Computed values

Formula  Space group  Method  Remark  E_f [eV/atom]  experimental value
Ge5SiN8  I-4  GGA-PBE  doubtful: it includes the strain energy of another functional's geometry  -0.15  -
MgCdSn2O6  R3  PBEsol+D3  doubtful: it includes the strain energy of another functional's geometry  -1.90  -
Ca2MnP2  Cm  GGA-PBE  -  -0.89  -
ScPb2TaO6  Pmm2  DFT-LDA  doubtful: it includes the strain energy of another functional's geometry  -2.66  -
HfC (hafnium carbide)  P6_3/mmc  GGA-PBE  -  -0.75  HfC (NaCl-type, Fm-3m): formation enthalpy -208 kJ/mol
Zn4TeSe3  P-43m  GGA-PBEsol  -  -0.58  -
Sn2GeSi  Pmm2  GGA-PBEsol  -  0.11  -
KTaO3 (potassium tantalate)  Cmcm  MACE-MPA-0 (machine-learned potential)  -  -2.64  KTaO3 (perovskite, Pm-3m): formation enthalpy -1408 kJ/mol, or -2.919 eV/atom (powder, calorimetry)
Ti2SnO6  C222  PW91  doubtful: it includes the strain energy of another functional's geometry  -2.46  -
Ni2GeSi  Pmc2_1  GGA-PBEsol  -  -0.47  -
InAlSb2  P-4m2  GGA-PBEsol  -  -0.08  -
GaBP2  P3m1  GGA-PBE  -  -0.14  -
Li3NbS4  P-43m  GGA-PBE  -  -1.18  -
AlTiCN  P4/mmm  DFT-LDA  -  -1.07  -
InGa4Al3Sb8  R3m  GGA-PBEsol  -  -0.10  -
Pd2Ge  P6_3/mmc  GGA-PBEsol  -  -0.44  -